Simulation summary

## rhombohedral Li4CaCdGe2 (R-3m), -1% biaxial strain parallel to (0001)
PBE results
DOS near EF (about ±0.2 eV): 0.240 states/eV per atom
E_strain: 0.933 meV atom⁻¹
average in-plane normal stress (+ tensile, − compressive): -0.755 GPa

## trigonal WCrS2Se2 (P3m1), -3% biaxial strain parallel to (0001)
PET-MAD-S 1.6+D3(BJ) (machine-learned potential) results
cell volume per atom: 17.7 Å³ per atom

## trigonal ordered GaP0.5Sb0.5 (P3m1), with the lattice vectors of In2PSb
HSE03 results
theoretical E_gap: 0.00 eV

## cubic Rb4SeS4 (P-43m), [110]–[001] shear strain: +3%
PBE results
mean nearest-neighbour distance: 2.833 angstrom
min. Se–1NN distance: 2.420 angstrom
longest Se–X distance (X = first-shell neighbor): 2.445 angstrom

## hexagonal Zr4InAlC2 (P-6m2), with the lattice vectors of Zr4CdAlC2
PBE results
DOS near EF (about ±0.2 eV): 0.315 states/eV per atom

## wurtzite AlSb (P63mc), -1.2% biaxial strain parallel to (0001)
PBE results
lattice strain perpendicular to the (0001) planes: 0.547 %

## orthorhombic NbWO4 (Pmn21)
PBE results
DOS near EF (about ±0.4 eV): 0.416 states/eV per atom

## alpha-CsPbI3 (Pm-3m)
MACE-MPA-0 (machine-learned potential) results
cell volume per atom: 52.7 Å³ per atom
lab value: CsPbI3 (Pnma): volume 44.39 Å³/atom (293 K, diffraction)